DFT results

Mn3CoTe4 (space group C2/m, no. 12) was studied in MACE-MPA-0 (machine-learned potential) (remark: without LO-TO splitting), where its highest optical phonon frequency at Γ equals 155 cm-1.
Within DFT-LDA, tetragonal CsO2 (-1% biaxial strain in the (001) plane) (remark: without LO-TO splitting) is found to have a highest optical phonon frequency at Γ of 1204 cm-1. Experimentally, unstrained CsO2 (I4/mmm) has a highest zone-centre phonon of 1136 cm⁻¹ (single crystal, Raman).